DFT results

PET-OMAD-S (machine-learned potential) predicts that Sn4Ge3C (space group #215) has a volume per atom of 25 A^3/atom.
DFT-r2SCAN gives rock-salt TiN a volume per atom of 10 A^3/atom. In experiments on it, the volume is 9.51 Å³/atom (diffraction).
AM05 gives NbSiC2 (space group #160) a volume per atom of 12 A^3/atom.
PET-OMat-S (machine-learned potential) gives NbMo5N6 (space group #12) (ε_[001] = +1.5%, uniaxial) a volume per atom of 10 A^3/atom.
PET-MAD-S 1.6 (machine-learned potential) gives ZrGeSiO6 (space group P2) a volume per atom of 18 A^3/atom.
DFT (LDA) predicts that cubic CsPbBr3 (space group #221) (ε_[111] = -2.4%, uniaxial) has a volume per atom of 39 A^3/atom. In the lab, unstrained CsPbBr3 (Pm-3m) shows a volume of 40.45 Å³/atom (diffraction).
DFT-PBEsol gives hexagonal LaBr3 (space group #176) (under biaxial strain of +2.4% in the (0001) plane) a volume per atom of 31 A^3/atom. In the lab, unstrained LaBr3 (P63/m) shows a volume of 30.98 Å³/atom (diffraction).
rev-vdW-DF2 gives WOTe (space group P-6m2) a volume per atom of 17 A^3/atom.